First-principles data

Crystal & Symmetry & System & Theory & Remark & Result & measured \\
\hline
LaCoGe3 & I4mm & - & DFT (PBEsol) & - & density of states within about 0.2 eV of the Fermi energy 0.375 states/eV per atom; orientationally averaged unscreened plasma frequency 3.461 eV; in-plane Drude plasma frequency 3.420 eV; ħω_p,c 3.540 eV; ρ$_{0λ}$ averaged over transport directions 20.05 10⁻¹⁶ Ω m²; in-plane ρ$_{0}$ × λ (⊥ c) 21.54 10⁻¹⁶ Ω m² & - \\
tetragonal ZrNi$_{2}$Si$_{2}$ & I4/mmm & -1.5% equibiaxial strain in (110) & PET-OMat-S (machine-learned potential) & - & cell volume per atom 13.6 Å³/atom & unstrained ZrNi2Si2 (I4/mmm): volume = 13.61 Å³/atom (diffraction) \\
InGaSe2 & P3m1 & at 0.5 GPa & DD-PBE0 & - & calculated direct band gap 1.273 eV & - \\
rhombohedral PbSnSSe & R3m & - & PET-OMAD-S (machine-learned potential) & - & lowest ω$_{opt}$(Γ) (< 0 if imaginary) 39.13 cm^-1 & - \\
wurtzite AlP & - & +1% equibiaxial strain in (0001) & DSH & - & calculated band gap 2.78 eV & unstrained AlP (zincblende, F-43m): band gap = 2.43 eV (300 K, indirect) \\
tetragonal AuGaSe$_{2}$ & P4$_{2}$/m & - & hybrid DFT (HSE06) & - & length of lattice vector a 6.528 Å; cell length c 6.396 Å; D$_{calc}$ 5.174 g cm⁻³; mean distance to the closest neighbouring atom 2.430 Å; shortest bond length from Se to its first coordination sphere 2.425 Å; first-shell Se bond distance (max.) 2.447 Å & - \\
monoclinic Ge$_{3}$C & C2/m & - & DFT-LDA & without LO-TO splitting & highest phonon wavenumber at q = 0 (without LO–TO splitting) 666 cm^-1 & - \\
rhombohedral InGa$_{3}$P$_{3}$As & R3m & -0.5% equibiaxial strain in (0001) & GW (G0W0 from HSE06) & - & calculated direct band gap 1.461 eV & - \\
rhombohedral MgSiO$_{3}$ & R32 & under 4 GPa & G0W0+BSE & - & refractive index at 589 nm including excitonic effects 1.738 & MgSiO3 (clinoenstatite) at ambient pressure: refractive index = 1.66 (at 589 nm, single listed index) \\
MgLaZnIn2 & I4mm & - & SevenNet-0 (machine-learned potential) & - & cell volume per atom 25.0 Å³/atom & - \\
BaCaF4 & I41/amd & - & r2SCAN+rVV10+SOC & - & electron band mass 0.53 m₀ & - \\
PtSb2 & Pnnm & - & DFT (r2SCAN) & - & formation energy -0.52 eV/atom & PtSb2 (Pa-3): formation enthalpy = -159.6 kJ/mol (powder, high-temperature direct synthesis calorimetry) \\
zinc-blende GaSb & F$\bar{4}$3m & +1% equibiaxial strain in (001) & DFT (r2SCAN) & - & cell volume per atom 29.1 Å³/atom & - \\
CaSc2Rh3 & P4/mmm & - & vdW-DF & - & density of states within about 0.2 eV of the Fermi energy 0.401 states/eV per atom & - \\
trigonal HfPt$_{3}$S$_{8}$ & P$\bar{3}$m1 & -3% equibiaxial strain in (0001) & r2SCAN+D3(BJ) & - & strain energy 24.36 meV atom⁻¹; ⟨σ$_{∥}$⟩ (tension positive) -6.731 GPa & - \\
hexagonal Pt$_{2}$B$_{3}$ & P6$_{3}$/mmc & - & DFT (PBEsol) & without LO-TO splitting & highest phonon wavenumber at q = 0 (without LO–TO splitting) 601 cm^-1 & - \\
trigonal AlGeTe$_{3}$ & P$\bar{3}$1m & - & DD-r2SCANH+SOC & - & calculated band gap 1.55 eV & - \\
monoclinic TaNbVSi$_{6}$ & P2 & - & rev-vdW-DF2 & - & density of states within about 0.2 eV of the Fermi energy 0.415 states/eV per atom & - \\
orthorhombic K$_{2}$Na$_{2}$MgZn$_{3}$P$_{4}$ & Fmm2 & - & r2SCAN+D3(BJ)-ATM & - & calculated direct band gap 1.360 eV & - \\
KBeAs & P-6m2 & - & hybrid DFT (HSE06) & - & elastic-constant Debye temperature T$_{D}$ 379.9 K & - \\
tetragonal CrNi$_{5}$ & P4/mmm & - & r2SCAN+rVV10 & - & total magnetic moment per atom 0.61 μB per atom & - \\
tetragonal K$_{5}$AgO$_{2}$Te & P4/mmm & - & AM05 & - & calculated band gap 1.64 eV & - \\
tetragonal SrCa$_{3}$Au$_{2}$Sb$_{2}$ & P$\bar{4}$m2 & - & PET-OMAD-S (machine-learned potential) & - & isotropic shear modulus μ (Hill approximation) 25.13 GPa; E$_{Hill}$ 63.89 GPa; highest phonon frequency at q = 0 for the cell used in the calculation 205.5 cm^-1; mixing energy relative to Sr$_{2}$AuSb and Ca$_{2}$AuSb in the Fm$\bar{3}$m structure 7.626 meV atom⁻¹; Poisson's ratio (Voigt–Reuss–Hill average) 0.271; isotropic aggregate V$_{P}$ 3.455 km s⁻¹ & - \\
tetragonal VAu$_{5}$ & P4/mmm & - & MACE-MPA-0 (machine-learned potential) & not the ground state & lowest ω$_{opt}$(Γ) (< 0 if imaginary) 32.78 cm^-1 & - \\
tetragonal LiIn$_{3}$P$_{2}$Se$_{2}$ & P$\bar{4}$m2 & - & DFT (PBEsol) & - & lowest ω$_{opt}$(Γ) (< 0 if imaginary) 46.66 cm^-1 & - \\
monoclinic Na$_{5}$InO$_{4}$ & P2/m & - & SevenNet-l3i5 (machine-learned potential) & - & isotropic shear modulus μ (Hill approximation) 18.93 GPa; E$_{Hill}$ 50.85 GPa; Poisson's ratio (Voigt–Reuss–Hill average) 0.343; isotropic aggregate V$_{P}$ 4.698 km s⁻¹; polycrystalline shear wave velocity 2.297 km s⁻¹; elastic-constant Debye temperature T$_{D}$ 321.9 K & - \\
rhombohedral WMoO$_{6}$ & R3m & -1% strain applied along the [0001] axis & DFT (PBEsol) & - & cell volume per atom 13.9 Å³/atom & - \\
PdCu5 & Cmmm & - & PET-OMat-S (machine-learned potential) & without LO-TO splitting & highest phonon wavenumber at q = 0 (without LO–TO splitting) 237 cm^-1 & - \\
Nb2AlC MAX phase & P63/mmc & - & PET-OMat-S (machine-learned potential) & - & lowest ω$_{opt}$(Γ) (< 0 if imaginary) 77.11 cm^-1 & - \\
cubic Na$_{2}$ZrBr$_{6}$ & Fm$\bar{3}$m & - & DFT (r2SCAN) & - & cell volume per atom 32.3 Å³/atom & - \\
TiTaAgAl5 & P4/mmm & - & optB88-vdW & - & density of states within about 0.2 eV of the Fermi energy 0.731 states/eV per atom & - \\
trigonal LiZnBiF$_{6}$ & P3 & - & DFT (PBEsol) & - & elastic-constant Debye temperature T$_{D}$ 306.2 K & - \\